Computed values

Formula & Symmetry & System & Method & Heat of formation [eV/atom] & experiment \\
\hline
monoclinic Cs5BiTe & Pm, monoclinic & - & DFT-PBE & -0.6 & - \\
orthorhombic AlOCl & Pmmn, orthorhombic & - & DFT-r2SCAN & -2.6 & formation enthalpy = -794.8 kJ/mol (powder, 298 K, solution calorimetry) \\
RbY2SbS5 & P3 & - & r2SCAN+rVV10 & -1.7 & - \\
rhombohedral Li15Sr2Ga2 & R-3m, rhombohedral & - & DFT-PBEsol & -0.1 & - \\
cubic Mn & Im-3m, cubic & - & DFT-r2SCAN & 0.0 & Mn (β, P4332): formation enthalpy = 2 kJ/mol, or 0.021 eV/atom (298 K) \\
hexagonal TcBe2 & P6_3/mmc, hexagonal & - & DFT-r2SCAN & -0.4 & - \\
orthorhombic TaNiB & Cmcm, orthorhombic & - & r2SCAN+rVV10 & -0.6 & - \\
CsLu3O5 & Pmmm & - & r2SCAN+rVV10 & -3.4 & - \\
hexagonal Mg2Rh2Zn3Pb & P6_3/mmc, hexagonal & spin polarisation off & DFT-r2SCAN & -0.2 & - \\
trigonal Li2Si3C3 & P3m1, trigonal & - & DFT-r2SCAN & -0.2 & - \\
trigonal Zr4Al2C5 & P-3m1, trigonal & - & DFT-r2SCAN & -0.7 & - \\
rhombohedral TiNiBe2 & R-3m, rhombohedral & - & DFT-r2SCAN & -0.3 & - \\